Computed values

According to r2SCAN meta-GGA, AgTi2O5 [Cmcm] has a volume of 12.3 Å³ per atom.
According to r2SCAN meta-GGA, CuZr4Se4S4 [F-43m, #216] has a volume of 24.0 Å³ per atom.
At the r2SCAN meta-GGA level, MnAl2SnN4 [I-4, #82] shows a volume of 12.1 Å³ per atom.
At the r2SCAN+rVV10 level, In2Se2S [I4_1md, #109] shows a volume of 32.9 Å³ per atom.
At the r2SCAN meta-GGA level, LiY2CuSe4 [P2_1/c, #14] shows a volume of 24.1 Å³ per atom.
At the r2SCAN meta-GGA level, CsNb2Ir17 [P-3m1, #164] shows a volume of 19.5 Å³ per atom.
According to r2SCAN meta-GGA, NiSiP [P2_13, #198] has a volume of 14.0 Å³ per atom.
According to r2SCAN meta-GGA, Sr3Pr4O9 [C2/m] has a volume of 17.1 Å³ per atom.
At the r2SCAN meta-GGA level, K7NaZn4Ge4O15(O2) [P21] shows a volume of 14.9 Å³ per atom.
At the r2SCAN meta-GGA level, CoNiSi2 [Pmn21] shows a volume of 11.7 Å³ per atom.
At the r2SCAN+rVV10 level, KMoN2 [C2/c, #15] shows a volume of 17.9 Å³ per atom.
According to r2SCAN0, LiCa7Mg16F48 [P2, #3] has a volume of 12.7 Å³ per atom.
According to r2SCAN+rVV10, Bi2ZnTiMoO9 [C2, #5] has a volume of 12.8 Å³ per atom.
At the r2SCAN meta-GGA level, Ba2LuBO2N2 [P4/mmm, #123] shows a volume of 17.3 Å³ per atom.
At the DFT (PBEsol) level, ZrGeSb [P4/nmm] shows a volume of 20.6 Å³ per atom.
According to r2SCAN+rVV10, Hg2GeTe4 [I-4, #82] has a volume of 32.6 Å³ per atom.
According to r2SCAN meta-GGA, Ac2CuO4 [I4/mmm] has a volume of 15.0 Å³ per atom.
According to r2SCAN meta-GGA, CoGaO3 [C2/m] has a volume of 9.7 Å³ per atom.
According to r2SCAN meta-GGA, Hf2CO [Fd-3m, #227] has a volume of 12.1 Å³ per atom.
According to r2SCAN+rVV10, CsTa5W10SnSb2 [C2/m, #12] has a volume of 19.9 Å³ per atom.
At the r2SCAN meta-GGA level, KNb2O5 [Cmcm, #63] shows a volume of 14.0 Å³ per atom.
At the r2SCAN meta-GGA level, Zr8O15 [Pmm2, #25] shows a volume of 11.7 Å³ per atom.
According to HSEsol, Mg31BeSe32 [P-43m, #215] has a volume of 25.6 Å³ per atom.
At the r2SCAN meta-GGA level, La12AlGe8Si3 [Amm2, #38] shows a volume of 26.9 Å³ per atom.
According to r2SCAN+rVV10, K2Zr5Pt4Sn3Bi2Te2 [I-4m2, #119] has a volume of 25.7 Å³ per atom.
According to HSE06 hybrid DFT, BaCuAuO4 [C2/c, #15] has a volume of 14.2 Å³ per atom.
According to r2SCAN meta-GGA, IrBe2Al [F-43m, #216] has a volume of 11.5 Å³ per atom.
According to r2SCAN+rVV10, PtTe4 [P2/m, #10] has a volume of 28.1 Å³ per atom.
According to r2SCAN0, Sr2ZrO4 [Pbca] has a volume of 15.2 Å³ per atom.
At the r2SCAN meta-GGA level, SrTa2O6 [P4/mmm] shows a volume of 13.7 Å³ per atom. As measured, SrTa2O6 (Pnma) has a volume of 13.12 Å³/atom (diffraction).
At the r2SCAN+rVV10 level, Sr5Ti4NbN10 [P4/n] shows a volume of 14.6 Å³ per atom.
According to r2SCAN+rVV10, Ca4GeSe5 [P21/m] has a volume of 25.3 Å³ per atom.